marcasite LiO2 (Pnnm): theory against experiment

### Volume
| source | value | notes |
|---|---|---|
| r2SCANh | 9.03 Å³/atom | calculated |
| r2SCAN+rVV10 | 8.76 Å³/atom | calculated |
| r²SCAN | 8.95 Å³/atom | calculated |
| HSE06 | 9.39 Å³/atom | calculated |
| GGA-PBE | 8.908 Å³/atom | calculated |
| PET-OMat-S (machine-learned potential) | 9.15 Å³/atom | calculated |
| expt. | 9.61 Å³/atom | diffraction |